Simulation summary

Compound & Symmetry & System & observed & Theory & Remark & Result \\
\hline
Sn2InSbTe5 & P21, monoclinic & - & - & rVV10 & - & calculated largest gap near EF 0.707 eV; calculated occupied-unoccupied gap 0.707 eV \\
ordered Cd0.5Hg0.5Se0.25Te0.75 & Pmm2, orthorhombic & neutral Te monovacancy (site 2 of 2), 32 atoms/cell & - & r2SCAN0 & - & calculated largest gap near EF 2.160 eV; calculated occupied-unoccupied gap 2.160 eV \\
wurtz-stannite Cu2CdSiS4 & - & - & band gap = 2.45 eV (orthorhombic) & DFT (LDA) & - & calculated largest gap near EF 0.845 eV; calculated occupied-unoccupied gap 0.845 eV \\
HfO2 & Pbcn, orthorhombic & substitutional N on the O site, site fraction 1/16 & undoped HfO2 (phase not stated): band gap = 5.78 eV & hybrid DFT (HSE06) & - & calculated largest gap near EF 2.833 eV; calculated occupied-unoccupied gap 2.763 eV; total spin moment ms of the cell 1 Bohr magnetons; max. atomic spin moment ms 0.706 Bohr magnetons \\
BaNiO3 & P63mc & Ti substituting for Ba, 1 in 6 & - & B3PW91 & - & calculated largest gap near EF 1.578 eV; calculated occupied-unoccupied gap 0.000 eV; total spin moment ms of the cell 2 Bohr magnetons; max. atomic spin moment ms 0.706 Bohr magnetons \\
LaZn3N3 & P63/mmc & Ga substituting for Zn (4-fold site), 1 in 18 & - & DD-r2SCANH & - & calculated largest gap near EF 1.030 eV; max. atomic spin moment ms 0.102 Bohr magnetons \\
In2GaP2As & Cm & Pb substituting for In (next to 1 As and 3 P), 1 in 12 & - & hybrid DFT (HSE06) & - & calculated largest gap near EF 0.504 eV; calculated occupied-unoccupied gap 0.000 eV \\
Ac2PH2Br & P-3m1, trigonal & - & - & hybrid DFT (HSE06) & - & calculated largest gap near EF 2.285 eV; calculated occupied-unoccupied gap 2.285 eV \\
Ag2ZnSnS4 & I-42m & - & - & r2SCAN+rVV10 & - & calculated largest gap near EF 0.648 eV; calculated occupied-unoccupied gap 0.648 eV \\
Cd2HgZn3S6 & P3m1 & - & - & DD-RSH-CAM & - & calculated largest gap near EF 2.354 eV; calculated occupied-unoccupied gap 2.354 eV \\
Ca6ZrSe8 & Fm-3m, cubic & neutral H interstitial, 30 atoms/cell & - & hybrid DFT (HSE06) & - & calculated largest gap near EF 2.534 eV; calculated occupied-unoccupied gap 0.000 eV \\
Si3Ge2Sn & I-4m2 & As substituting for Sn, 20% As & - & hybrid DFT (HSE06) & - & calculated largest gap near EF 0.795 eV; calculated occupied-unoccupied gap 0.000 eV \\
MgP2H10O10 & P-1 & Ge substituting for P, 1 in 4 & - & optB88-vdW & - & calculated largest gap near EF 4.195 eV; calculated occupied-unoccupied gap 0.507 eV \\
gamma-InSe & R3m, rhombohedral & - & band gap = 1.35 eV (layered bulk crystal, polytype not specified, optical transmission) & hybrid DFT (HSE06) & - & calculated largest gap near EF 1.146 eV; calculated occupied-unoccupied gap 1.146 eV \\
Fe2P2O7 & C2/m, monoclinic & substitutional Ge on the P site, site fraction 1/6 & - & optB86b-vdW & doubtful: the cells may differ in a second way, such as a distortion that only some of them made, so their differences needn't come from the stated change & calculated largest gap near EF 0.554 eV; calculated occupied-unoccupied gap 0.000 eV \\
HfSn4SSe9 & - & Cl substituting for Se (site 2 of 9) in a sheet, 1 in 18 & - & hybrid DFT (HSE06) & - & calculated largest gap near EF 0.902 eV; calculated occupied-unoccupied gap 0.000 eV \\
Pb4Se3Te & Cmmm & neutral Se-on-Pb antisite (next to 4 Se and 2 Te), 32-atom cell & - & MGGAC & - & calculated largest gap near EF 0.427 eV; calculated occupied-unoccupied gap 0.427 eV \\
CdI2-type SnSe2 & - & substitutional Be on the Sn site, site fraction 1/9 & SnSe2 (P-3m1): band gap = 1.0 eV (n-type) & HSE06+D3(BJ) & - & calculated largest gap near EF 0.808 eV; calculated occupied-unoccupied gap 0.000 eV \\
kesterite Cu2ZnSnSe4 & I-4, tetragonal & - & band gap = 1.0 eV & hybrid DFT (HSE06) & - & calculated largest gap near EF 0.876 eV; calculated occupied-unoccupied gap 0.876 eV \\
Ge11Si & C2, monoclinic & - & - & hybrid DFT (HSE06) & - & calculated largest gap near EF 0.786 eV; calculated occupied-unoccupied gap 0.786 eV \\
In7PAs4Sb2 & P1 & - & - & PBE0 & doubtful & calculated largest gap near EF 0.207 eV; calculated occupied-unoccupied gap 0.207 eV \\
ZnGeO3 & Pnma & Sn substituting for Zn, 1 in 8 & - & DD-r2SCANH & - & calculated largest gap near EF 2.710 eV; calculated occupied-unoccupied gap 1.831 eV \\
ordered ZnS0.625Se0.375 & Pmm2, orthorhombic & substitutional Ga on the Zn site (site 4 of 5), site fraction 1/16 & - & DFT-PBEsol & - & calculated largest gap near EF 1.058 eV; calculated occupied-unoccupied gap 0.000 eV \\
InBiO4 & P2/c, monoclinic & - & - & r2SCAN50 & doubtful & calculated largest gap near EF 4.087 eV \\
BeO & P42/mnm & - & BeO (P63mc): band gap = 10.59 eV (ground-state structure, not zinc-blende) & DFT (LDA) & - & calculated largest gap near EF 7.233 eV; calculated occupied-unoccupied gap 7.233 eV \\
NiSe2V2O10 & P-1, triclinic & neutral vanadium monovacancy, 30 atoms/cell & - & DSH & doubtful & calculated largest gap near EF 1.391 eV; calculated occupied-unoccupied gap 1.391 eV; total spin moment ms of the cell 3 Bohr magnetons; max. atomic spin moment ms 1.420 Bohr magnetons \\
Cd2ZnSSe2 & P3m1 & neutral S vacancy (next to 1 Cd and 3 Zn), 36-atom cell & - & hybrid DFT (HSE06) & - & calculated largest gap near EF 1.676 eV; calculated occupied-unoccupied gap 1.676 eV \\
B4PAsSb2 & I-42m & - & - & hybrid DFT (HSE06) & - & calculated largest gap near EF 1.311 eV; calculated occupied-unoccupied gap 1.311 eV \\
AgCuF6 & R-3, rhombohedral & substitutional Zn on the Cu site, site fraction 1/4 & - & DFT (r2SCAN) & - & calculated largest gap near EF 0.301 eV \\
WSSe & Pm, monoclinic & neutral S monovacancy (site 2 of 4), 24 atoms/cell & WSSe (P3m1): optical gap = 1.84 eV (film, 1 layer, photoluminescence band centre) & HSEsol & - & calculated largest gap near EF 1.079 eV; calculated occupied-unoccupied gap 1.079 eV \\
BeAg2SiSe4 & I-4, tetragonal & substitutional Mn on the Ag site (site 1 of 2), 25% Mn substitution & - & DFT (r2SCAN) & - & calculated largest gap near EF 1.414 eV; calculated occupied-unoccupied gap 0.000 eV \\
clinopyroxene CaZnGe2O6 & - & substitutional In on the Ge site, site fraction 1/8 & - & hybrid DFT (HSE06) & doubtful: the cell isn't fully relaxed & calculated largest gap near EF 2.209 eV; calculated occupied-unoccupied gap 1.940 eV; total spin moment ms of the cell 1 Bohr magnetons; max. atomic spin moment ms 0.831 Bohr magnetons \\